When hexagonal close-packed Ti is calculated with r2SCAN meta-GGA, the volume is 17.3 Å³ per atom. In experiments on it, the volume is 17.64 Å³/atom (diffraction). We ran GGA-PBEsol on GaInScN3 (P3m1, trigonal) (under biaxial strain of +1.5% in the (0001) plane) and found that its elastic Debye temperature is 550.0 K.